LaYRu4Sb4 (C2/m), +1.5% uniaxial strain along [001] | DFT (PBE) | lattice constant a: 11.92 Å | lattice constant b: 4.405 Å | lattice constant c: 9.000 Å | density: 8.493 g/cm³ | mean distance to the nearest neighbour: 2.750 Å | shortest distance from Ru to its first shell of neighbours: 2.569 Å
Mg2Mn2B (Cmcm) | DFT (PBE) | largest spin moment on one atom: 2.780 μB
IrMn3N (Pm-3m) | DFT (PBEsol) (remark: doubtful) | volume: 10 Å³ per atom [measured: volume = 11.98 Å³/atom (diffraction)]
MgTiO3 (C2/c) | SevenNet-0 (machine-learned potential) | lowest optical phonon at the zone centre (negative if imaginary): 118.9 cm⁻¹
BiAlSr2O6 (Fm-3m) | DFT-LDA (remark: doubtful: it includes the strain energy of another functional's geometry) | energy of formation: -2.7 eV per atom
RhRu (Pm-3m) | SevenNet-0 (machine-learned potential) | volume: 14 Å³ per atom
ordered In0.5Sc0.5N (P3m1) | PET-MAD-S 1.6 (machine-learned potential) | elastic constant C44: 53.73 GPa
Ni2GeO4 (Fd-3m), ferromagnetic | PBE0 | largest spin moment on one atom: 1.704 μB [measured: Ni2GeO4 (spinel, Fd-3m): ordered moment = 2.2 μB (for Ni, neutron diffraction)]